We ran PET-OMat-S (machine-learned potential) on Co2P (Fm-3m) and found that its G_Hill is 112.4 GPa, its Young's modulus E in the Hill approximation is 288.0 GPa, its c11 is 438.0 GPa, its c12 is 110.4 GPa, its c44 is 86.95 GPa and its Hill-averaged Poisson ratio is 0.281.

We ran MACE-MPA-0 (machine-learned potential) on ordered HfGe0.5Si0.5O4 (Cmmm, orthorhombic) and found that its G_Hill is 115.6 GPa, its Young's modulus E in the Hill approximation is 293.4 GPa, its Hill-averaged Poisson ratio is 0.269, its longitudinal sound speed in the polycrystalline material is 6.943 km/s, its speed of sound (shear waves, polycrystal) is 3.901 km/s and its Debye temperature ΘD from the average sound velocity is 587.1 K.

When MgCoNi2C (P4/mmm, tetragonal) is calculated with SevenNet-0 (machine-learned potential), the G_Hill is 32.49 GPa, the Young's modulus E in the Hill approximation is 90.45 GPa, the c11 is 205.7 GPa, the c12 is 123.9 GPa, the c13 is 89.13 GPa and the c33 is 242.9 GPa.

When NbN (I41md, tetragonal) is calculated with DFT-PBE, the G_Hill is 232.8 GPa, the Young's modulus E in the Hill approximation is 559.9 GPa, the c11 is 687.5 GPa, the c12 is 143.1 GPa and the c13 is 139.4 GPa. Experiment gives NbN (phase not stated) a shear modulus of 156 GPa (isotropic average). Experiment gives NbN (ε, hexagonal, P63/mmc) a Young's modulus of 480 GPa.

When ordered Hf0.5Zr0.5GeO4 (C222, orthorhombic) is calculated with SevenNet-l3i5 (machine-learned potential), the G_Hill is 52.68 GPa, the Young's modulus E in the Hill approximation is 142.8 GPa, the Hill-averaged Poisson ratio is 0.355, the longitudinal sound speed in the polycrystalline material is 6.327 km/s, the speed of sound (shear waves, polycrystal) is 2.998 km/s and the Debye temperature ΘD from the average sound velocity is 429.1 K.

When AlP (F-43m, cubic) (lattice parameters set to AlAs values) is calculated with optB88-vdW, the G_Hill is 44.91 GPa, the Young's modulus E in the Hill approximation is 102.2 GPa, the c11 is 92.94 GPa, the c12 is 24.18 GPa and the c44 is 53.70 GPa.

When ordered Ta0.5Nb0.5N (P-6m2, hexagonal) is calculated with PET-OMAD-S (machine-learned potential), the G_Hill is 180.2 GPa, the Young's modulus E in the Hill approximation is 451.6 GPa, the c11 is 527.4 GPa, the c12 is 202.3 GPa, the c13 is 187.8 GPa and the c33 is 538.5 GPa.

We ran DFT-PBEsol on Al2GaP2As (P3m1, trigonal) and found that its G_Hill is 45.39 GPa, its Young's modulus E in the Hill approximation is 114.7 GPa, its c11 is 149.8 GPa, its c12 is 50.34 GPa and its c13 is 41.68 GPa.

When AlBN2 (R3m, rhombohedral) is calculated with SevenNet-l3i5 (machine-learned potential), the G_Hill is 99.01 GPa, the Young's modulus E in the Hill approximation is 262.6 GPa, the c11 is 362.4 GPa, the c12 is 229.4 GPa, the c13 is 116.8 GPa and the c33 is 636.4 GPa.

When Cd7S2Se5 (Immm, orthorhombic) is calculated with PET-MAD-S 1.6 (machine-learned potential), the G_Hill is 31.84 GPa and the Young's modulus E in the Hill approximation is 82.71 GPa.

When β-MgPd3 is calculated with MACE-MPA-0 (machine-learned potential), the G_Hill is 34.77 GPa, the Young's modulus E in the Hill approximation is 94.11 GPa, the c11 is 127.5 GPa, the c12 is 96.74 GPa, the c44 is 59.52 GPa and the Hill-averaged Poisson ratio is 0.353.

When Sc3Tl (Pm-3m, cubic) is calculated with SevenNet-l3i5 (machine-learned potential), the G_Hill is 19.54 GPa, the Young's modulus E in the Hill approximation is 53.65 GPa, the c11 is 84.24 GPa, the c12 is 63.50 GPa, the c44 is 29.82 GPa and the Hill-averaged Poisson ratio is 0.373.

We ran PET-MAD-S 1.6 (machine-learned potential) on VTaSi2 (Pmmm) and found that its G_Hill is 81.96 GPa, its Young's modulus E in the Hill approximation is 210.4 GPa, its Hill-averaged Poisson ratio is 0.284, its longitudinal sound speed in the polycrystalline material is 5.686 km/s, its speed of sound (shear waves, polycrystal) is 3.123 km/s and its Debye temperature ΘD from the average sound velocity is 427.7 K.

We ran SevenNet-l3i5 (machine-learned potential) on Ba2InNbO6 (P4/mmm, tetragonal) and found that its G_Hill is 73.25 GPa, its Young's modulus E in the Hill approximation is 184.6 GPa, its c11 is 257.0 GPa, its c12 is 80.85 GPa, its c13 is 73.74 GPa and its c33 is 194.8 GPa.

When ordered HgS0.75Se0.25 (P3m1, trigonal) is calculated with DFT-PBEsol, the G_Hill is 15.09 GPa, the Young's modulus E in the Hill approximation is 41.60 GPa, the c11 is 78.61 GPa, the c12 is 50.33 GPa, the c13 is 41.68 GPa and the c33 is 90.50 GPa.

When Li2IBr (P4/mmm) is calculated with DFT-r2SCAN, the G_Hill is 15.54 GPa, the Young's modulus E in the Hill approximation is 38.29 GPa, the c11 is 45.85 GPa, the c12 is 10.30 GPa and the c13 is 14.73 GPa.

When Sr2GaNbO6 (P4/mmm, tetragonal) is calculated with MACE-MPA-0 (machine-learned potential), the G_Hill is 83.87 GPa, the Young's modulus E in the Hill approximation is 211.4 GPa, the c11 is 293.9 GPa, the c12 is 87.00 GPa, the c13 is 88.57 GPa and the c33 is 217.9 GPa.

When Zn6SSe5 (Cm, monoclinic) is calculated with Stillinger-Weber (force field), the G_Hill is 29.74 GPa, the Young's modulus E in the Hill approximation is 78.17 GPa, the Hill-averaged Poisson ratio is 0.314, the longitudinal sound speed in the polycrystalline material is 4.647 km/s, the speed of sound (shear waves, polycrystal) is 2.419 km/s and the Debye temperature ΘD from the average sound velocity is 286.3 K.

When ZrSc5N6 (C2/m, monoclinic) is calculated with PET-OMat-S (machine-learned potential), the G_Hill is 158.8 GPa, the Young's modulus E in the Hill approximation is 378.4 GPa, the Hill-averaged Poisson ratio is 0.191, the longitudinal sound speed in the polycrystalline material is 9.341 km/s, the speed of sound (shear waves, polycrystal) is 5.772 km/s and the Debye temperature ΘD from the average sound velocity is 837.0 K.

We ran DFT-PBEsol on trigonal Te (P3221) and found that its G_Hill is 23.55 GPa, its Young's modulus E in the Hill approximation is 58.17 GPa, its c11 is 53.89 GPa, its c12 is 13.11 GPa, its c13 is 33.77 GPa and its c33 is 88.37 GPa. When Te (P3221) is measured, the shear modulus is 16.7 GPa (polycrystal, 298 K), the Young's modulus is 41 GPa, the C11 is 33 GPa (single crystal), the C12 is 8 GPa, the C13 is 24.9 GPa (trigonal, single crystal, 298 K) and the C33 is 71.7 GPa (trigonal, single crystal, 298 K).

We ran PET-OMat-S (machine-learned potential) on ordered Sc0.25Ga0.25Al0.5N (P3m1, trigonal) and found that its G_Hill is 83.85 GPa, its Young's modulus E in the Hill approximation is 215.1 GPa, its c11 is 296.7 GPa, its c12 is 108.5 GPa, its c13 is 96.84 GPa and its c33 is 287.6 GPa.

We ran SevenNet-l3i5 (machine-learned potential) on ZrWN2 (P-3m1, trigonal) and found that its G_Hill is 108.4 GPa, its Young's modulus E in the Hill approximation is 292.6 GPa, its c11 is 470.7 GPa, its c12 is 283.1 GPa, its c13 is 220.0 GPa and its c33 is 544.8 GPa.

When LiAgO (P-42m, tetragonal) is calculated with SevenNet-0 (machine-learned potential), the G_Hill is 3.73 GPa, the Young's modulus E in the Hill approximation is 10.93 GPa, the c11 is 53.22 GPa, the c12 is 50.54 GPa, the c13 is 47.00 GPa and the c33 is 50.47 GPa.

When PdFe2Pt4Ni5 (Pmm2, orthorhombic) is calculated with MACE-MPA-0 (machine-learned potential), the G_Hill is 85.34 GPa and the Young's modulus E in the Hill approximation is 225.4 GPa.

We ran PET-OMat-S (machine-learned potential) on MnCuTe2 (P4/mmm, tetragonal) and found that its G_Hill is 19.74 GPa, its Young's modulus E in the Hill approximation is 52.91 GPa, its c11 is 84.40 GPa, its c12 is 48.73 GPa, its c13 is 28.95 GPa and its c33 is 113.8 GPa.

We ran MACE-MPA-0 (machine-learned potential) on ordered In0.5Sc0.5N (P3m1, trigonal) and found that its G_Hill is 101.7 GPa, its Young's modulus E in the Hill approximation is 254.3 GPa, its c11 is 341.5 GPa, its c12 is 110.6 GPa, its c13 is 79.34 GPa and its c33 is 310.5 GPa.

When ScAlO3 (R3c, rhombohedral) is calculated with SevenNet-0+D3(BJ) (machine-learned potential), the G_Hill is 97.51 GPa, the Young's modulus E in the Hill approximation is 250.2 GPa, the c11 is 364.8 GPa, the c12 is 169.3 GPa, the c13 is 114.7 GPa and the c33 is 250.7 GPa. In the lab, ScAlO3 (perovskite, Pnma) shows a shear modulus of 140 GPa (isotropic aggregate value).

When AuGaBi2 (P4/mmm) is calculated with PET-OMAD-S (machine-learned potential), the G_Hill is 8.16 GPa, the Young's modulus E in the Hill approximation is 23.59 GPa, the c11 is 78.41 GPa, the c12 is 69.86 GPa, the c13 is 67.55 GPa and the c33 is 75.40 GPa.

We ran PET-MAD-S 1.6 (machine-learned potential) on ordered Ga0.5Al0.5BN2 (P3m1, trigonal) and found that its G_Hill is 153.8 GPa, its Young's modulus E in the Hill approximation is 385.4 GPa, its c11 is 446.8 GPa, its c12 is 179.5 GPa, its c13 is 93.11 GPa and its c33 is 739.9 GPa.

We ran MACE-MPA-0 (machine-learned potential) on ordered Ta0.25Nb0.75N (P3m1, trigonal) and found that its G_Hill is 41.89 GPa, its Young's modulus E in the Hill approximation is 118.2 GPa, its c11 is 272.3 GPa, its c12 is 198.8 GPa, its c13 is 186.0 GPa and its c33 is 313.0 GPa.

When ScGaSi2O7 (C2, monoclinic) is calculated with SevenNet-l3i5 (machine-learned potential), the G_Hill is 67.94 GPa, the Young's modulus E in the Hill approximation is 178.1 GPa, the Hill-averaged Poisson ratio is 0.311, the longitudinal sound speed in the polycrystalline material is 8.049 km/s, the speed of sound (shear waves, polycrystal) is 4.216 km/s and the Debye temperature ΘD from the average sound velocity is 628.1 K.

We ran DFT-PBE on 2H-Si0.5Ge0.5 and found that its G_Hill is 55.75 GPa, its Young's modulus E in the Hill approximation is 133.7 GPa, its c11 is 157.3 GPa, its c12 is 38.95 GPa and its c13 is 23.63 GPa.